When Bi3InSe3Te3 (space group R3m) is calculated with PBE+D3(BJ), the volume per atom is 30 Å³/atom.
When Al3PAsSb (space group Cm) is calculated with PBE+D3(BJ), the volume per atom is 24 Å³/atom.
When ReO3-type WO3 is calculated with TPSS, the volume per atom is 14 Å³/atom. In the lab, WO3 (P21/c) shows a volume of 13.24 Å³/atom (diffraction).
When MgZrTa2O8 (space group P2) is calculated with r2SCAN meta-GGA, the volume per atom is 12 Å³/atom.
When ScGa2BN4 (space group P3m1) is calculated with PET-MAD-S 1.6 (machine-learned potential), the volume per atom is 11 Å³/atom.
We ran PET-OMat-S (machine-learned potential) on CeFeCoGe2 (space group I-4m2) and found that its volume per atom is 17 Å³/atom.
When Ta3WC2 (space group P-3m1) (P-3m1 order with 25% unlike pairs) is calculated with DFT (PBEsol), the volume per atom is 13 Å³/atom.
When Rb2SiF6 (space group Fm-3m) (-0.5% uniaxial strain along [111]) is calculated with DFT (PBEsol), the volume per atom is 16 Å³/atom.
We ran CHGNet 0.3.0+D3(BJ) (machine-learned potential) on CdSnO2 (space group P4mm) (at 1 GPa) (remark: doubtful: it relaxed to a cell whose proportions differ from the given one's by over 8%) and found that its volume per atom is 15 Å³/atom.
When Cd2LaTaN4 (space group I-4m2) (under an applied pressure of 6 GPa) is calculated with PET-OMat-S (machine-learned potential), the volume per atom is 14 Å³/atom.
We ran DFT-LDA on cubic ScN and found that its volume per atom is 11 Å³/atom. Experimentally, it has a volume of 10.94 Å³/atom (diffraction).
When SrPbRu2O6 (space group I-42m) (+0.5% biaxial strain in the (001) plane) is calculated with DFT (PBE), the volume per atom is 13 Å³/atom.